Computed values

Formula & Space group & System & Theory & Remark & Result & expt. \\
\hline
L12 AuAg₃ & - & - & PBE & - & V/N 17.9 Å3/atom & - \\
GaTe & - & isolated sheet, +6% in-plane uniaxial strain perpendicular to the shortest lattice vector, other dimensions fixed & WC & - & theoretical bandgap 0.93 eV & - \\
Y2O2Te & I4/mmm & - & r2SCAN & - & V/N 19.1 Å3/atom & - \\
Hf₃CN₂ & C2/m, No. 12 & ordered, space group C2/m, 44% unlike pairs & rSCAN & - & N(E) within ~0.4 eV of EF 0.236 states/eV per atom & - \\
AgInCuSn & Pm, No. 6 & - & PET-OMAD-S (machine-learned potential) & - & formation energy from the elements 0.06 eV atom⁻¹ & - \\
Nb₂O₅ & P2₁/m, No. 11 & -1.2% strain applied along the [100] axis & PBE+D3(BJ) & - & V/N 12.7 Å3/atom & unstrained Nb2O5 (C2/c): volume = 11.91 Å³/atom (diffraction) \\
Ni₄TiSnO₈ & F-43m, No. 216 & - & PBEsol & not the ground state & largest local magnetic moment (spin contribution) 1.507 μB & - \\
rhombohedral CsGeCl₃ & - & biaxially strained by -1.5% in the (0001) plane & PBE & - & lowest Γ-point phonon frequency excluding acoustic modes (imaginary reported as negative) 26.96 cm-1 & - \\